{"formula": "tetragonal GeO2", "case": "+1.5% biaxial strain in (001), no Poisson relaxation", "xc": "HSE06@PBE", "calculated minimum direct band gap [eV]": 2.681, "measured": "unstrained GeO2 (rutile, P42/mnm): band gap 4.68 eV (10 K, optical absorption)"}
{"formula": "WSeTe", "sg": "P-3m1", "case": "-1% (0001) biaxial strain", "xc": "HSE06@PBE", "calculated minimum direct band gap [eV]": 1.864}
{"formula": "CdZnF4", "sg": "Cmmm", "case": "at 6 GPa", "xc": "HSE06@PBE", "calculated minimum direct band gap [eV]": 5.360}
{"formula": "Mo2S3Se", "sg": "P2_1/m", "xc": "optB88-vdW", "calculated minimum direct band gap [eV]": 1.343}
{"formula": "Ge2Sc2Te5", "sg": "P-3m1", "xc": "HSEsol", "calculated minimum direct band gap [eV]": 1.117}
{"formula": "YScGaN3", "sg": "Cm", "case": "lattice fixed to that of YScInN3", "xc": "PBEsol", "calculated minimum direct band gap [eV]": 1.008}
{"formula": "cubic CsCdBr3", "xc": "MS2", "calculated minimum direct band gap [eV]": 1.648, "measured": "CsCdBr3 (P63/mmc): optical gap 4.1 eV (experimental value quoted from earlier work)"}
{"formula": "SnHfO4", "sg": "Cmmm", "xc": "GW (G₀W₀@PBEsol)", "calculated minimum direct band gap [eV]": 3.727}